We ran DFT (r2SCAN) on FeB2 (iron diboride) (Pnma, orthorhombic) (at 20 GPa) and found that its calculated band gap is 0.54 eV.
When ScPt2 (I4/mmm, tetragonal) is calculated with hybrid DFT (HSE06), the calculated band gap is 0.00 eV. In the lab, ScPt2 (Laves, Fd-3m) shows a band gap of 0 eV (a metal, no gap).
We ran hybrid DFT (HSE06) on MgGa2SeSTe2 (P1, triclinic) and found that its calculated band gap is 2.35 eV.
We ran HISS+SOC on Ti3TaIn2 (P4/mmm, tetragonal) (at 10 GPa) and found that its calculated band gap is 0.00 eV.
When LaPO4 (lanthanum phosphate) (I4_1/a, tetragonal) (on the lattice of LaAsO4) is calculated with hybrid DFT (HSE06), the calculated band gap is 6.38 eV. When unstrained LaPO4 (P21/c) is measured, the optical gap is 8.0 eV (host exciton creation energy near 10 K).
When In3Ga4SbAs6 (Cm) is calculated with HSEsol, the calculated band gap is 0.43 eV.
When ScZnAlO4 (R3m, rhombohedral) (-2.4% uniaxial strain along [0001]) is calculated with PBE0, the calculated band gap is 5.89 eV.
We ran DFT (r2SCAN) on MgSnF6 (R-3) and found that its calculated band gap is 6.32 eV.
We ran DFT-LDA on Hf3SnO8 (P2, monoclinic) and found that its calculated band gap is 3.47 eV.
When RbNaCu2Se2 (P-3m1, trigonal) is calculated with hybrid DFT (HSE06), the calculated band gap is 1.24 eV.
We ran DFT-LDA on BaZn2O3 (Immm, orthorhombic) (on the lattice of SrZn2O3) and found that its calculated band gap is 1.81 eV.
We ran hybrid DFT (HSE06) on β-Y2Si2O7 (C2/m) (+1.5% biaxial strain in the (100) plane, other dimensions held) and found that its calculated band gap is 6.50 eV.
When Ba2Nb2O7 (C2/m, monoclinic) is calculated with DFT-LDA, the calculated band gap is 4.18 eV.
We ran hybrid DFT (HSE06) on kesterite-type copper zinc germanium selenide and found that its calculated band gap is 1.16 eV. In experiments on it, the band gap is 1.38 eV (powder, diffuse reflectance).
We ran r²SCAN+D3(BJ)-ATM+SOC on Bi2Te3-type indium(III) telluride (+4.5% uniaxial strain along [11-20], other dimensions held) and found that its calculated band gap is 0.00 eV. Experiment gives unstrained In2Te3 (sphalerite, high-temperature, F-43m) a band gap of 1.0 eV (298 K, approximate).
We ran BLYP+U on chalcopyrite ZnSnN2 (I-42d) (at 5 GPa) and found that its calculated band gap is 0.25 eV.
We ran AM05 on RbCdYBr5Cl (P1, triclinic) (+1% uniaxial strain along [001]) and found that its calculated band gap is 3.35 eV.
When KRbPdH2 (Cmcm, orthorhombic) is calculated with hybrid DFT (HSE06), the calculated band gap is 1.67 eV.
When Cs2NaTaTe2Se2 (C2, monoclinic) is calculated with hybrid DFT (HSE06), the calculated band gap is 2.43 eV.
We ran HSEsol on Zr4AsO2S (P-6m2) and found that its calculated band gap is 0.00 eV.
We ran r²SCAN0 on Cd2HgSeTe2 (Imm2, orthorhombic) and found that its calculated band gap is 1.58 eV.
When NiPd5Ag2 (P2/m) is calculated with DFT (PBEsol), the calculated band gap is 0.00 eV.
When MgCd3Te4 (P-43m) is calculated with HISS, the calculated band gap is 2.31 eV.
When CsTlBr2 (R-3m, rhombohedral) is calculated with TASK, the calculated band gap is 5.36 eV.
When K2LiIrCl6 (I4/m, tetragonal) (on the lattice of Rb2LiIrCl6) is calculated with DFT-LDA, the calculated band gap is 1.41 eV.
When PtN2O2 (R-3m, rhombohedral) is calculated with LAK, the calculated band gap is 2.06 eV.
When PtAuCuIn (F222, orthorhombic) is calculated with DFT (r2SCAN), the calculated band gap is 0.00 eV.
We ran hybrid DFT (HSE06) on Cd2Cu (P4/mmm, tetragonal) and found that its calculated band gap is 0.00 eV.
When W2N (ditungsten nitride) (Pnnm, orthorhombic) is calculated with HISS+SOC, the calculated band gap is 0.00 eV.
We ran DFT (r2SCAN) on B5N3PAs (Imm2, orthorhombic) (+4.5% biaxial strain in the (100) plane, other dimensions held) and found that its calculated band gap is 0.48 eV.
We ran PBEsol+DMFT on PdCuO2 (C2/m, monoclinic) (on the lattice of PdAgO2) and found that its calculated band gap is 0.00 eV.
When In5GaAlAsSb6 (Cm, monoclinic) is calculated with hybrid DFT (HSE06), the calculated band gap is 0.40 eV.